First-principles data

Ti2YN3 [I4/mmm], ε_biax = -1% in the (001) plane by PBEsol → energy relative to the unstrained cell 3.889 meV/atom, mean in-plane stress, positive in tension -5.594 GPa
Hg4MgSeTe4 [R3m] by PET-OMat-S+D3(BJ) (machine-learned potential) → volume 34 Å³ per atom
pyrite-type GeN2 by QSGW → theoretical band gap 4.7 eV
Al4NiRhRu2 [P4mm] by MACE-MPA-0 (machine-learned potential) → shear modulus (Hill average) 109.1 GPa, Young's modulus (Hill average) 273.9 GPa, elastic constant C11 322.0 GPa, elastic constant C12 120.3 GPa, elastic constant C13 113.7 GPa, elastic constant C33 337.1 GPa
TaCoRh6 [P4/mmm] by r2SCAN → formation energy -0.3 eV per atom
CdBa2Se2F2 [P-4m2], strained +1.2% in shear between [100] and [001] by r2SCAN → theoretical band gap 2.4 eV
CrBiBr6 [C2] by rVV10 (remark: without LO-TO splitting) → highest zone-center phonon frequency 247 cm⁻¹
CdPb5Se3Te3 [P3m1] by CAM-B3LYP → theoretical smallest direct gap 3.285 eV
Heusler Co2MnSi [Fm-3m], ε_biax = +2.4% in the (001) plane by r2SCAN → density of states within about 0.2 eV of the Fermi level 0.292 states/eV per atom, mean Fermi velocity 5.481 10⁵ m/s, spin polarisation near the Fermi level 96.47 %, largest spin moment on one atom 3.190 μB, energy relative to the unstrained cell 13.62 meV/atom, mean in-plane stress, positive in tension 8.108 GPa [lab value: unstrained Co2MnSi (L21, Fm-3m): ordered moment = 3.6 μB (for Mn)]
Hg4PbMg2S7 [R3m] by TASK → hole mass (harmonic mean over directions) 0.384 m_e
TaRuPb2O6 [P4/mmm], ε_biax = +1% in the (110) plane by PBEsol+DMFT → largest lasting moment of a d shell in the paramagnet 0.552 μB, largest instantaneous moment of a d shell 1.348 μB, mass enhancement of the quasiparticles 1.824
zinc metasilicate ilmenite, uniaxially strained by +2.4% along [0001] by r2SCAN → energy relative to the unstrained cell 4.423 meV/atom, uniaxial stress, positive in tension 6.729 GPa
TaAlMg2O6 [R3] by MACE-MPA-0 (machine-learned potential) → bulk modulus 179 GPa
FeB-type zirconium monogermanide, ε_biax = -1.5% in the (001) plane by PBEsol → volume 18 Å³ per atom
HfCl4 (hafnium(IV) chloride) [P2/c], ε_biax = +1% in the (001) plane by rev-vdW-DF2 → volume 27 Å³ per atom [lab value: unstrained HfCl4 (P2/c): volume = 27.35 Å³/atom (diffraction)]
CaRhSe3 [Cmcm] by MACE-MPA-0 (machine-learned potential) → volume 22 Å³ per atom
PdBaP [P63/mmc] by PBEsol → lowest optical phonon at the zone centre (negative if imaginary) 64.74 cm⁻¹
Ru3Ir2Co2 [R-3m] by optB86b-vdW → net magnetic moment 0.4 μB per atom
PtTiTaSe6 [Cm], at 2 GPa by r2SCAN+rVV10 → volume 21 Å³ per atom
ScSF [P4/nmm] by PBEsol → bulk modulus 129 GPa
SbSe2 [C2/m], +3% biaxial strain in (001), no Poisson relaxation by rev-vdW-DF2 → energy relative to the unstrained cell 8.441 meV/atom, mean in-plane stress, positive in tension 1.517 GPa
ScInN2 [P-3m1], ordered P-3m1 structure with 25% unlike-atom pairs by N12 → energy relative to the P-3m1 order with 50% unlike pairs -10.55 meV/atom
Sc5Cu4Al [P4/mmm] by PET-OMat-S (machine-learned potential) → bulk modulus 84 GPa
Au3AgBi2In2 [Fmmm] by HSE06 → density of states within about 0.4 eV of the Fermi level 0.345 states/eV per atom